Computed values

formula  symmetry  system  measured  functional  remark  computed min. direct gap [eV]
Bi5 Sb3 Se12  Pm, No. 6  +3.6% shear deformation between [100] and [010]  -  PBE  -  0.944
lithium iodide  P6₃mc, No. 186  under biaxial strain of -2.25% in the (0001) plane  LiI (P63mc): optical gap = 6.12 eV (film, exciton spectrum)  GW (G₀W₀@PBE)  -  6.370
N2 O1 Ti2  Cmc2₁, No. 36  +3.6% shear deformation between [100] and [001]  -  GW (G₀W₀@PBE)  -  3.479
calcium zirconate  P4mm, No. 99  -  -  r2SCAN  -  4.409
barium triselenide  P4̄2₁m, No. 113  -  smallest direct gap = 1.7 eV (powder, optical absorption edge)  mBJ  -  1.674
O4 Te1 Zn1  Pnma, No. 62  -  -  HSE03  -  2.481
Cu2 Hg1 Te4 Ti1  I4̄2m, No. 121  -  -  AM05  doubtful: the gap is so narrow that the bands may be crossed or inverted  0.244
ordered AlSe₀.₇₅S₀.₂₅  P3m1, No. 156  -  -  PBE0@PBE  -  3.764
Be1 Cd4 Se2 Te3  Cm, No. 8  -1% uniaxial deformation along [001]  -  LDA  -  0.464
SnPbSeTe  Pmn21  at 3 GPa  -  PBE  -  0.491
GeSi2N4  Pm  -  -  PBE0@PBE  -  6.130
Ga2AlAs3  P3m1  -  -  GW (G₀W₀@PBE)  -  1.204
AlInGa4As6  Cm  +2.4% biaxial strain in the (001) plane  -  PBE0@PBE  doubtful: a single step from semilocal orbitals may not be sound here  1.355
rhombohedral Ba₂BiTaO₆  -  -  Ba2BiTaO6 (R-3): band gap = 3.2 eV (film, 40 nm, optical absorption)  revPBE  -  2.620
ordered In₀.₅Ga₁.₅O₃  Cm, No. 8  -  In0.5Ga1.5O3 (alloy, monoclinic beta-Ga2O3 type (dominant), C2/m): band gap = 4.55 eV (film)  PBEsol  -  1.804
antifluorite sodium oxide  -  under biaxial strain of +1.6% in the (110) plane  -  TASK  -  4.215
magnesium sulfide  F4̄3m, No. 216  -  -  HSE06@PBE  -  4.460
Ge1 Li2 Mo1 O6  R3̄, No. 148  8 GPa  -  GW (G₀W₀@PBE)  -  3.881
ordered Na₀.₅Li₀.₅I₃O₈  P4̄, No. 81  10 GPa  -  AM05  -  2.733
La2MgO4  I4/mmm  -  -  PBEsol  -  3.015
alumina  R3m, No. 160  +0.75% uniaxial deformation along [112̄0]  unstrained Al2O3 (α (sapphire), R-3c): band gap = 8.8 eV  revPBE  -  4.100
ordered Cd₀.₅Hg₀.₅S  P3m1, No. 156  under biaxial strain of +0.8% in the (101̄0) plane  -  HSE06@PBE  -  1.091
Ba2 O6 Pb1 Zr1  P4/mmm, No. 123  -  -  PBEsol  doubtful: the gap is so narrow that the bands may be crossed or inverted  0.475
ordered CdS₀.₅Se₀.₅  P3m1, No. 156  +1.5% strain along the [0001] axis, no transverse cell relaxation  -  HSE06  -  1.728
H2 Na2 O1 S1  Pm, No. 6  -  -  HSE06@PBE  -  4.185
Cd3SSeTe  Imm2  -  -  B3LYP  -  1.647
ordered CdS₀.₇₅Te₀.₂₅  Cm, No. 8  4 GPa  -  GLLB-SC  -  1.275
Ag1 Cl2 Na1  P3m1, No. 156  -  -  r2SCAN  -  2.535
B2 cesium chloride  -  -  band gap = 8.3 eV (CsCl type, mostly low-temperature values)  optB88-vdW  -  5.188
Mg1 O6 Zn5  P31m, No. 157  under biaxial strain of -1.5% in the (0001) plane  -  optB88-vdW  -  1.112
K2AgAsI6  Fm-3m  at 2 GPa  -  r2SCAN  -  1.395
ordered Hg₀.₅Zn₀.₅S₀.₇₅Se₀.₂₅  Pm, No. 6  -  -  LDA  doubtful: the gap is so narrow that the bands may be crossed or inverted  0.016